Simulation summary

At the r2SCAN level, Zr3CoAl3Si2 (P-62m) shows a R(450 nm) of 50 %, a R(550 nm) of 50 %, a R(633 nm) of 54 % and a R(650 nm) of 54 %.
According to r2SCAN, trigonal rubidium strontium zinc fluoride Rb<sub>3</sub>SrZn<sub>2</sub>F<sub>9</sub> (P-3m1, No. 164) has a convex hull distance ΔE<sub>hull</sub> of 32 meV per atom, an atomization energy per atom of 4.08 eV per atom and a ρ<sub>calc</sub> of 4.50 g/cm^3.
At the r2SCAN level, hexagonal tantalum vanadium germanide TaVGe (P-62m, No. 189) shows a net magnetization of 0.32 T and a spin polarization of the density of states at the Fermi level of -40 %.
At the r2SCAN level, rhombohedral Ca-Ni-Zn compound Ca<sub>2</sub>Ni<sub>15</sub>Zn<sub>2</sub> (R-3m, No. 166) shows a mean Bader basin volume V<sub>Bader</sub> of Ca of 12.2 Å³, a mean Bader basin volume V<sub>Bader</sub> of Ni of 12.7 Å³ and a mean Bader basin volume V<sub>Bader</sub> of Zn of 11.6 Å³.
At the r²SCAN+rVV10 level, orthorhombic cesium cadmium neptunium telluride CsCdNpTe<sub>3</sub> (Cmcm, No. 63) shows a closest Cd–Te contact distance of 2.80 Å, a closest Np–Te contact distance of 3.18 Å and a closest Cs–Te contact distance of 3.81 Å.
According to r²SCAN+rVV10, HgZnTe2 (Cm) has a conduction-band effective mass along b of 0.053 m₀, an effective electron mass at 12° to the [10−1] direction of 0.056 m₀ and an effective electron mass at 23° to the [101] direction of 0.062 m₀.
According to r²SCAN+rVV10, tetragonal Ba-In-Bi compound Ba<sub>2</sub>InBi<sub>4</sub> (I4/mmm, No. 139) has a mean energy of the filled bismuth 6s states measured from the Fermi level of -10.47 eV, a Bi 6p orbital occupancy per atom of 3.6 and a mean energy of the filled bismuth 6p states measured from the Fermi level of -1.98 eV.
At the r2SCAN level, CaSc2Ga9 (P4/mmm) shows an E<sub>form</sub> of -0.4 eV per atom.
According to r2SCAN, rhombohedral cobalt selenide Co<sub>3</sub>Se<sub>8</sub> (R-3, No. 148) has an average Bader charge of Co of 0.55 e and an average Bader charge of Se of -0.21 e.
At the r²SCAN+U level, orthorhombic Ni<sub>5</sub>HfO<sub>10</sub>B<sub>2</sub> (Pnma, No. 62) shows an effective hole mass parallel to b of 2.2 m₀, a hole eff. mass (a direction) of 4.7 m₀ and a hole effective mass along the c axis of 39 m₀.
At the r2SCAN level, tetragonal lanthanum rhodium platinum boride LaRh<sub>2</sub>PtB (P4/mmm, No. 123) shows an average Bader charge of La of 1.57 e, an average Bader charge of Rh of -0.40 e, an average Bader charge of Pt of -0.75 e and an average Bader charge of B of -0.01 e.
At the r²SCAN+U level, monoclinic calcium cobalt scandium oxide Ca<sub>5</sub>Co<sub>2</sub>Sc<sub>2</sub>O<sub>12</sub> (C2, No. 5) shows a B/G of 1.76, a longitudinal acoustic velocity of 7.24 km s⁻¹, a transverse sound velocity of 4.12 km s⁻¹, an average elastic wave velocity v<sub>m</sub> of 4.58 km s⁻¹, a Debye temperature T<sub>D</sub> of 592 K and a minimum lattice contribution to the thermal conductivity of 1.6 W/(m K).
According to r²SCAN+rVV10, triclinic C<sub>28</sub>H<sub>24</sub>CoN<sub>6</sub>O<sub>8</sub> (P-1, No. 2) has an E<sub>form</sub> of -0.3 eV per atom.
According to r2SCAN, cubic silver cadmium chromium selenide AgCdCr<sub>4</sub>Se<sub>8</sub> (F-43m, No. 216) has a μ_Ag of -0.08 μB and a μ_Cr of 2.93 μB.
At the r2SCAN level, cubic titanium platinum aluminum nitride Ti<sub>3</sub>PtAl<sub>2</sub>N (Fd-3m, No. 227) shows a cell volume per atom of 14 Å³ per atom.
At the r²SCAN+rVV10 level, cubic silver indium hafnium telluride Ag<sub>3</sub>InHfTe<sub>4</sub> (P-43m, No. 215) shows a m<sub>e</sub>* (DOS) of 1.3 m₀, a N<sub>c</sub> at 300 K of 3.6e+19 per cm³, an energy of the next conduction band above the lowest one of 0.47 eV, an effective hole mass of 1.7 m₀, a hole density-of-states effective mass of 7.5 m₀ and an effective density of states at the valence band edge at 300 K of 5.1e+20 per cm³.
At the r2SCAN level, orthorhombic Sc-Zr-Ni compound ScZr<sub>2</sub>Ni (Cmcm, No. 63) shows an average Bader charge of Sc of 1.34 e, an average Bader charge of Zr of 0.29 e and an average Bader charge of Ni of -1.91 e.
According to r2SCAN, monoclinic Ni-Cu-Zn compound Ni<sub>4</sub>Cu<sub>3</sub>Zn<sub>2</sub> (C2/m, No. 12) has a calculated band gap E<sub>g</sub> of 0.0 eV.
According to r²SCAN+rVV10, K2NaGaBr4 (P2/m) has an energy spacing of the two uppermost valence bands of 1.33 eV.
According to r2SCAN, tetragonal calcium silver germanide Ca<sub>2</sub>AgGe<sub>2</sub> (P4/mbm, No. 127) has a ratio of absorption cross-section to particle volume for a small sphere suspended in water at wavelengths of 400 to 700 nm of 19 μm²/μm³ and a ratio of absorption cross-section to particle volume for a small sphere suspended in water at wavelengths of 700 to 1350 nm of 5.4 μm²/μm³.
According to r2SCAN, tetragonal Fe-Co-Ir compound FeCo<sub>4</sub>Ir<sub>15</sub> (P4/mmm, No. 123) has a calculated band gap E<sub>g</sub> of 0.0 eV.
At the r2SCAN level, orthorhombic barium rhodium silicide BaRh<sub>3</sub>Si<sub>2</sub> (Imma, No. 74) shows a V<sub>zz</sub>(Ba) of 22.6 ×10²¹ V/m², a η<sub>Q</sub>(Ba) of 0.09, a Ba quadrupolar coupling constant C<sub>Q</sub> (absolute value) of 129 MHz, a highest ν<sub>NQR</sub>(Ba) of 64.4 MHz, a V<sub>zz</sub>(Si) of -3.08 ×10²¹ V/m² and a η<sub>Q</sub>(Si) of 0.71.
At the r²SCAN+rVV10 level, LiPb2US5 (Cmc21) shows a convex hull distance ΔE<sub>hull</sub> of 32 meV per atom, an atomization energy per atom of 4.39 eV per atom, a ρ<sub>calc</sub> of 6.28 g/cm^3 and a formation energy E<sub>f</sub> calculated with spin–orbit coupling (SOC) of -1.101 eV per atom.
According to HSE06, orthorhombic CdCs<sub>2</sub>Br<sub>3</sub>Cl (Immm, No. 71) has a calculated band gap E<sub>g</sub> of 3.8 eV.
At the r²SCAN+rVV10 level, tetragonal thallium lanthanum selenide TlLa<sub>5</sub>Se<sub>8</sub> (I-4, No. 82) shows a cell volume per atom of 27 Å³ per atom.
According to r²SCAN+U, orthorhombic calcium indium chromium fluoride CaIn<sub>2</sub>CrF<sub>6</sub> (Pmmn, No. 59) has a ρ<sub>calc</sub> of 4.33 g/cm^3.
According to r²SCAN + SOC, monoclinic AuRbI<sub>2</sub>Br<sub>2</sub> (P2<sub>1</sub>/c, No. 14) has a magnitude of the valence-band spin splitting of 0.00 meV, a valence-band linear Rashba/Dresselhaus spin-splitting coefficient of 0.00 eV Å, a spin-orbit-induced spin splitting in the conduction band of 0.00 meV and a spin-splitting strength α in the conduction band of 0.00 eV Å.
At the r2SCAN level, monoclinic Cr-Fe-Pd compound CrFe<sub>2</sub>Pd<sub>8</sub> (C2/m, No. 12) shows a calculated band gap E<sub>g</sub> of 0.0 eV.
At the r2SCAN level, cubic barium erbium ruthenium oxide Ba<sub>2</sub>ErRuO<sub>6</sub> (Fm-3m, No. 225) (remark: 4f levels left out; 4f moments left out) shows a hydrostatic pressure coefficient of the energy gap of -9.2 meV/GPa, a calculated hydrostatic deformation potential of the gap (dE_g/dlnV) of 1.42 eV, a calculated direct band gap deformation potential ∂E<sub>g</sub>,dir/∂ln V of 1.22 eV, a d(log moment)/d(log volume) of 0.16 and a bulk modulus of elasticity of 154 GPa.
According to r2SCAN, cubic Cu-Ga compound CuGa<sub>2</sub> (Fm-3m, No. 225) has a cell volume per atom of 16 Å³ per atom. When CuGa2 (P4/mmm) is measured, the volume is 15.59 Å³/atom (diffraction).
At the r2SCAN level, the Mössbauer signal from 99Ru nuclei in monoclinic Ta-Ru-Pt compound Ta<sub>2</sub>RuPt (C2/m, No. 12) shows a δ<sub>IS</sub> (Ru, rel. to Ru metal) of -0.01 mm/s, an e²qQ for Ru of 0.45 mm/s, a V<sub>zz</sub>(Ru) of 5.80 ×10²¹ V/m² and a η<sub>Q</sub>(Ru) of 0.22.
According to r²SCAN+rVV10 shifted to the HSE06 gap, cubic lanthanum palladium antimonide LaPdSb (F-43m, No. 216) has a linear absorption coefficient (direct transitions, 589 nm) of 48 per μm and a limiting efficiency of a 0.5-micrometre-thick solar cell based on the direct absorption spectrum of 10.1 %.